Calculations on rhombohedral FeBiO3 (R3c) (uniaxial [0001] strain of -1%) with MACE-MPA-0 (machine-learned potential) yield an E(ε) − E(0) of 0.463 meV per atom and a uniaxial normal stress (compression negative) of -1.157 GPa.
With hybrid DFT (HSE06), we obtain for Sr2NiCuP2 (P-6m2) a density of states within about 0.2 eV of the Fermi energy of 0.184 states/eV per atom, a VRH shear modulus G of 42.64 GPa, a VRH-averaged elastic modulus E of 107.6 GPa, a C11 of 146.8 GPa, a C12 of 66.82 GPa and a C13 of 35.23 GPa.
Experimentally, SnAu (P63/mmc) has a volume of 22.35 Å³/atom (diffraction). With HSE12s, we obtain for NiAs-type SnAu a mean atomic volume of 23 A^3/atom.
With DD-RSH-CAM, we obtain for Au2SiSe3 (Cmc2_1) a theoretical band gap E_g of 2.6 eV.